1. 1T-palladium diselenide (P-3m1), nanosheet, 2 layers: BEEF-vdW work function 5.28 eV; vs experimental value: PdSe2 (puckered pentagonal layered, Pbca): work function = 4.88 eV (film, 20 layers, Kelvin probe force microscopy)
2. Co-Pd compound CoPd, (10-10) surface slab, about 9 Å thick ({211} on the underlying cubic axes): PBEsol work function 4.86 eV